Simulation summary

We ran DFT (PBE) on chromium(III) telluride in R-3, #148 and found that its volume is 25.3 Å³/atom. Measurements on Cr2Te3 (P-31c) find a volume of 24.27 Å³/atom (diffraction).
We ran PET-OMat-S+D3(BJ) (machine-learned potential) on ordered WSe1.5Te0.5 in Imm2, #44 (biaxial ε∥ = -3.6%, (010) plane) and found that its volume is 20.1 Å³/atom.
When Ba2ZrTiO6 in Amm2 (+1% biaxial strain in the (001) plane) is calculated with DFT (PBEsol), the volume is 14.1 Å³/atom.
We ran PET-OMAD-S (machine-learned potential) on Zr2HfN3 in P-6m2, #187 (biaxial ε∥ = +1%, (0001) plane) and found that its volume is 11.8 Å³/atom.
When Mo3ZrTe8 in Pm, #6 is calculated with rVV10, the volume is 27.3 Å³/atom.
When Cr5AgO8 in Pmna, #53 is calculated with PBE+U, the volume is 11.4 Å³/atom.
We ran DFT (PBE) on ZrMoS5 in I4mm (at 6 GPa) and found that its volume is 23.5 Å³/atom.
When rutile tin dioxide (biaxial ε∥ = +1%, (001) plane) is calculated with MACE-MPA-0+D3(BJ) (machine-learned potential), the volume is 12.5 Å³/atom. As measured, unstrained SnO2 (P42/mnm) has a volume of 11.92 Å³/atom (diffraction).
We ran r2SCAN meta-GGA on GePb3C3Sn in Pmm2, #25 and found that its volume is 20.7 Å³/atom.
When ordered Sc0.25In0.5Ga0.25N in Cmmm, #65 (ε_[001] = +2.25%, uniaxial) is calculated with PET-OMat-S (machine-learned potential), the volume is 12.1 Å³/atom.
We ran PET-MAD-S 1.6 (machine-learned potential) on α-gallium oxide in R-3c, #167 and found that its volume is 9.7 Å³/atom. When Ga2O3 (C2/m) is measured, the volume is 10.44 Å³/atom (273 K, diffraction).
When D0a AlCu3 is calculated with DFT (PBE), the volume is 12.5 Å³/atom.
We ran r2SCAN+D3(BJ) on Hg2Zn5S6Te in R3m (+2% biaxial strain in the (0001) plane) and found that its volume is 22.8 Å³/atom.
We ran GFN1-xTB (tight binding) on ordered Ga0.5Al0.5P0.5As0.5 in Pmm2, #25 (biaxial ε∥ = +1%, (001) plane) and found that its volume is 22.4 Å³/atom.
We ran DFT (PBE) on beta-tin nitride and found that its volume is 17.1 Å³/atom.
We ran revPBE on fluorite-type nickel disilicide and found that its volume is 13.7 Å³/atom. As measured, it has a volume of 13.17 Å³/atom (diffraction).